AsI3 (R-3), +1.6% uniaxial strain along [1-100], other dimensions held | PBEsol+D3(BJ) | theoretical VBM–CBM gap 2.09 eV; vs expt.: unstrained AsI3 (R-3): band gap = 2.08 eV (293 K, indirect, optical absorption)
ZrSi$_{2}$N$_{4}$ (R3m, no. 160), +3.6% biaxial strain parallel to (0001) | r²SCAN | theoretical VBM–CBM gap 2.74 eV
Al$_{4}$TeSe$_{2}$S (P3m1, no. 156) | PBE+D3 | formation enthalpy -0.64 eV per atom
HfAl (P4/mmm, no. 123) | r²SCAN | B$_{0}$ 119 GPa
In$_{2}$AlSbAs$_{2}$ (I-4m2, no. 119) | LDA | B$_{0}$ 57 GPa
cobalt (Co) (Fm-3m, no. 225) | PBE | stiffness matrix element C12 163.9 GPa | stiffness matrix element C44 138.9 GPa | max. atomic spin moment m$_{s}$ 1.683 μ_B | isotropic Poisson ratio (VRH) 0.291 | longitudinal wave speed c$_{L}$ in a polycrystal 6.110 km/s | shear sound speed (polycrystalline) 3.317 km/s; vs expt.: C12 = 160 GPa (298 K), C44 = 92 GPa (298 K), Poisson's ratio = 0.337 (β (fcc), 298 K); Co (P63/mmc): longitudinal speed of sound = 5.73 km/s (polycrystal); Co (cubic close-packed (fcc), nanocrystalline, Fm-3m): ordered moment = 1.8 μB (film, 21.6 nm, for Co, 300 K, SQUID magnetometry); Co (fcc + hcp): transverse speed of sound = 2.98 km/s (polycrystal, cast, mixed 33% fcc and 67% hcp)
MgZn$_{7}$S$_{8}$ (P3m1, no. 156), +2% biaxial strain parallel to (0001) | PBE | hole conductivity effective mass (directional harmonic mean) 0.405 m_0 | E$_{strained}$ − E$_{unstrained}$ 6.302 meV/atom | mean in-plane stress σ$_{∥}$ (positive = tensile) 2.529 GPa
CdIn2Se2Te2 (Aem2) | PBE | formation enthalpy -0.46 eV per atom
ScVSi$_{2}$ (Pmn2$_{1}$, no. 31), +2% biaxial strain parallel to (001) | PBE | longest Si–neighbour distance in the first coordination sphere 3.010 Å | (001) out-of-plane strain -1.133 %
TiTaO$_{4}$ (I-4m2, no. 119) | PBE | cell volume per atom 12.7 Å³ per atom
CdHgBr4 (P-4m2), -0.75% biaxial strain in the (001) plane | LDA | theoretical minimum direct energy gap 1.508 eV
rock-salt hafnium carbide (Fm-3m, no. 225) | PBEsol | cell volume per atom 12.3 Å³ per atom